Calculated properties

monoclinic Ni7In3 in No. 12, (010) slab, 3.8 Å film by DFT (PBEsol) → work function Φ 4.6 eV
monoclinic ZrSnS2Se2 in No. 12 by r2SCAN-L (remark: doubtful: it includes the strain energy of another functional's geometry) → formation enthalpy -1.0 eV per atom
La3Ta2N6, (101)-oriented film, about 12 Å thick by r2SCAN meta-GGA → theoretical energy band gap 0.0 eV
InSbTe4 in C2/m, (010) surface, 6.5 Å film by DFT (PBEsol) → mean nearest-neighbour distance 2.854 Å, film thickness (nucleus to nucleus) 4.668 Å, shortest interatomic contact 2.754 Å
orthorhombic CsUCuSe3 in No. 63, point defect Cu(U)⁰, 36-atom cell by DFT-LDA → DOS within ~0.4 eV of E_F 0.860 states/eV per atom, spin polarisation near the Fermi level 89.64 %, total magnetic moment per cell 7 μB, maximum atom-resolved spin moment 1.696 μB
monoclinic SrMnBi2 in No. 5, point defect V(Mn)⁰ (site 1 of 2), 32-atom cell by DFT (PBEsol) (remark: doubtful: the moment doesn't fit the electron count, so bands are partly filled on this k-mesh) → total magnetic moment per cell 3.381 μB, maximum atom-resolved spin moment 3.818 μB
orthorhombic TiPtSi2 in No. 31, (010) slab, 5.6 Å film by DFT (PBEsol) → DOS within ~0.2 eV of E_F 0.738 states/eV per atom
cubic HfZrMoRh in No. 216, point defect Ag(Rh), 1 in 8 by vdW-DF-C09 (remark: doubtful: it includes the strain energy of another functional's geometry) → substitution energy 1.6 eV
monoclinic VMo4 in No. 12, (001) slab, 10.7 Å film by WC → DOS within ~0.2 eV of E_F 0.768 states/eV per atom
Mg3Y3Ir2Au, (10-10)-oriented film, about 13 Å thick (on the ordered crystal's own axes) by r2SCAN meta-GGA → work function Φ 3.0 eV
tetragonal TiVAl2 in No. 123, point defect Sc(Ti), 1 in 9 by r2SCAN meta-GGA → substitution energy 0.3 eV
Ir4Pt2Al3Co3 in I4/mmm by rVV10 (remark: doubtful: it includes the strain energy of another functional's geometry) → formation enthalpy -0.4 eV per atom
MoNi2Zn, (110)-oriented film, about 7 Å thick, with W for the outermost Mo by BEEF-vdW → work function Φ 4.7 eV
VMo3 in Immm, (010) surface, 8.7 Å film by r2SCAN+SOC → E_surf 3.0 J m⁻²
monoclinic Li2CaBr4 in No. 12, point defect S(Br) (3-fold site), 1 in 20 by r2SCAN meta-GGA → theoretical largest energy gap near the Fermi level 3.700 eV, theoretical occupied-unoccupied gap 1.443 eV
tetragonal Nb3VCr2Co2 in No. 107 by BEEF-vdW → V/N 14 A^3/atom
tetragonal AuInTe2 in No. 121, (001) slab, 6.9 Å film by r2SCAN meta-GGA → E_surf 0.1 J m⁻²
tetragonal BaMn2PAs in No. 107, (100) slab, 5.7 Å film by r2SCAN meta-GGA → work function Φ 3.4 eV
HfZrGe in P-62m by r2SCAN meta-GGA → formation enthalpy -0.7 eV per atom
trigonal AuCuSn2 in No. 164 by DFT-LDA (remark: doubtful: it includes the strain energy of another functional's geometry) → formation enthalpy -0.1 eV per atom
FeSb2 in Pnnm, (001) surface, 6.2 Å film by r2SCAN meta-GGA (remark: doubtful) → theoretical energy band gap 0.0 eV; vs lab value: bulk FeSb2 (orthorhombic marcasite-type, Pnnm): band gap 0.03 eV (single crystal, 10 K, infrared reflectivity)
MgMnSi in P4/nmm, (100) surface, 5.7 Å film by HSE06 hybrid DFT (remark: doubtful: the result may owe much to the strain of another method's geometry) → net spin moment 1.2 μ_B/atom
Y2Sc4O9 in Cm, S substituting for O (site 7 of 9), 5.56% S by r2SCAN+SOC → theoretical largest energy gap near the Fermi level 3.635 eV, theoretical occupied-unoccupied gap 3.635 eV
zircon-type LaVO4, point defect Pt(V), 12.5% Pt by r2SCAN meta-GGA → total magnetic moment per cell 1 μB, maximum atom-resolved spin moment 0.344 μB
monoclinic Sr4RhPt in No. 15, (001) slab, 11.1 Å film by WC → work function Φ 1.5 eV
Sb4Se3Te3 in Immm, (010) surface, 9.1 Å film by HISS → work function Φ 4.4 eV
rhombohedral LaPdAuAg in No. 160, point defect V(Pd)⁰, 32-atom cell by DFT (PBEsol) → DOS within ~0.4 eV of E_F 0.441 states/eV per atom
monoclinic Pb2TeO5 in No. 12 by HSE06 hybrid DFT → hole effective mass (harmonic mean over directions) 1.340 m_e
PdNi4, (100) film, about 7 Å thick ({211} on the underlying cubic axes), with Fe for the outermost Ni by WC → work function Φ 4.2 eV
triclinic LaY5Sb4As2 in No. 1 by MS-PBEl (remark: doubtful: it includes the strain energy of another functional's geometry) → formation enthalpy -1.3 eV per atom
triclinic Zr2Cu2P3 in No. 2, point defect O(P) (next to 4 Cu and 3 Zr), 1 in 12 by MACE-MPA-0 (machine-learned potential) → substitution energy -1.6 eV
cubic Rb2KCoH6 in No. 225, point defect V(H)⁰, 40-atom cell by r2SCAN+rVV10 → theoretical largest energy gap near the Fermi level 1.663 eV, theoretical occupied-unoccupied gap 1.663 eV